Simulation summary

With HSE06 hybrid DFT, we obtain for the (110) surface plane of rubidium magnesium cadmium fluoride Rb₂MgCdF₆ (Fm3̄m, cubic) (11.9 Å film) a calculated smallest direct gap of 5.008 eV.
Calculations on the yttrium silver selenide YAgSe₂ (P2₁2₁2₁, orthorhombic) with HSE06 hybrid DFT yield a calculated smallest direct gap of 2.096 eV.
With HSEsol, we obtain for CdCu₂Se₃SiTe (Cm, monoclinic) a calculated smallest direct gap of 1.308 eV.
With HSE06 hybrid DFT, we obtain for MoSi2O6 (C2/c) a calculated smallest direct gap of 1.232 eV.
With HISS, we obtain for GeTe (100) (P4/m, tetragonal) (11.1 Å film) a calculated smallest direct gap of 1.272 eV.
With r2SCAN meta-GGA, we obtain for AsBaHMg (P3m1, trigonal) a calculated smallest direct gap of 2.704 eV.
Calculations on the (110) surface plane of yttrium scandium aluminum nitride Y₂Sc₂AlN₅ (C2/m, monoclinic) (12.1 Å film) with HSE06 hybrid DFT yield a calculated smallest direct gap of 1.419 eV.
Calculations on the (101̄0) surface plane of cesium lead chloride Cs₂PbCl₆ (P3̄m1, trigonal) (18.9 Å film) with GGA-PBEsol yield a calculated smallest direct gap of 1.419 eV.
Calculations on the (010) surface plane of barium yttrium copper selenide BaYCuSe₃ (P2₁/m, monoclinic) (8.2 Å film) with r2SCAN meta-GGA yield a calculated smallest direct gap of 1.947 eV.
Calculations on the (010) surface plane of strontium magnesium tin nitride SrMg₃SnN₄ (Cm, monoclinic) (5.2 Å film) with HSE06 hybrid DFT yield a calculated smallest direct gap of 0.490 eV.
With r2SCAN+D3(BJ), we obtain for S₂Se₂SnZr (C2/m, monoclinic) (remark: doubtful: the gap is so narrow that the bands may be crossed or inverted) a calculated smallest direct gap of 0.701 eV.
With N12-SX, we obtain for a (101̄0)-oriented film of lead tin sulfide PbSnS₂ (about 8 Å thick ({211} on the underlying cubic axes), with Zn for the outermost Pb) a calculated smallest direct gap of 1.045 eV.
With PBEsol+D3, we obtain for Cs2MgI4 (I4/mmm) a calculated smallest direct gap of 2.796 eV.
Calculations on the (10-10) surface of Na3Ba3PBi2 (P-62m) (14.5 Å film) with HISS yield a calculated smallest direct gap of 0.879 eV.
With HSEsol, we obtain for the (001) surface plane of cesium zinc bromide CsZnBr₃ (C2/m, monoclinic) (17.4 Å film) a calculated smallest direct gap of 5.071 eV.
Calculations on the indium nitride InN with HSE06 hybrid DFT yield a calculated smallest direct gap of 0.696 eV. Experiment gives it a band gap of 0.7 eV (photoluminescence).
With HSE06 hybrid DFT, we obtain for AsBr₆Fr₂Na (110) (Fm3̄m, cubic) (7.8 Å film) a calculated smallest direct gap of 3.955 eV.
Calculations on the (10-10) surface of InSbTe2 (R-3m) (7.7 Å film) with HSE06 hybrid DFT yield a calculated smallest direct gap of 0.592 eV.
With HSE06 hybrid DFT, we obtain for the (100) surface plane of indium gallium aluminum phosphide InGa₂Al₃P₆ (C2, monoclinic) (5.9 Å film) a calculated smallest direct gap of 1.296 eV.
With HSE06 hybrid DFT, we obtain for the (100) surface of ZnO (Pnma) (8.5 Å film) a calculated smallest direct gap of 2.844 eV. In the lab, bulk ZnO (P63mc) shows a band gap of 3.3 eV (298 K).
With HSE06 hybrid DFT, we obtain for Cd₄S₃Se₂Zn (010) (Cm, monoclinic) (4.1 Å film) a calculated smallest direct gap of 3.064 eV.
With rev-vdW-DF2, we obtain for Cd₃S₄Se₂Zn₃ (100) (C2, monoclinic) (12.1 Å film) a calculated smallest direct gap of 1.573 eV.
With r2SCAN+SOC, we obtain for the (001) surface plane of titanium telluride Ti₂Te₃ (C2/m, monoclinic) (17.3 Å film) (remark: doubtful: the gap is so narrow that the bands may be crossed or inverted) a calculated smallest direct gap of 0.102 eV.
With WC, we obtain for pseudo-scheelite CsIO₄ a calculated smallest direct gap of 3.113 eV.
With MS-B86bl, we obtain for ordered Ga₀.₅Al₀.₅Bi (110) (I4̄2d, tetragonal) (9.0 Å film) a calculated smallest direct gap of 0.533 eV.
With HSE06 hybrid DFT, we obtain for the thallium fluoride TlF (Pmmn, orthorhombic) a calculated smallest direct gap of 4.561 eV.
Calculations on the (101) surface plane of rubidium mercury tin iodide Rb₂Hg₂SnI₄ (I4/mmm, tetragonal) (12.5 Å film) with HSE06 hybrid DFT yield a calculated smallest direct gap of 1.287 eV.
With HISS, we obtain for the (100) surface of In6P5As (C2) (18.8 Å film) a calculated smallest direct gap of 1.835 eV.
Calculations on ordered Hg₀.₇₅Zn₀.₂₅Te (112̄0) (R3m, rhombohedral) (4.5 Å film) with HSE06 hybrid DFT yield a calculated smallest direct gap of 2.180 eV.
With HSE06 hybrid DFT, we obtain for ordered Ge₀.₅Si₀.₅O₂ (010) (Cmmm, orthorhombic) (9.2 Å film) a calculated smallest direct gap of 4.141 eV.
Calculations on a sheet of GeSb2Se4 (R3m) (1 layer) with rev-vdW-DF2 (remark: doubtful: the gap is so narrow that the bands may be crossed or inverted) yield a calculated smallest direct gap of 0.405 eV.
With HSEsol, we obtain for a (100) film of Ca4GeS5 (about 9 Å thick (on the ordered crystal's own axes), with Cd for the outermost Ca) a calculated smallest direct gap of 2.636 eV.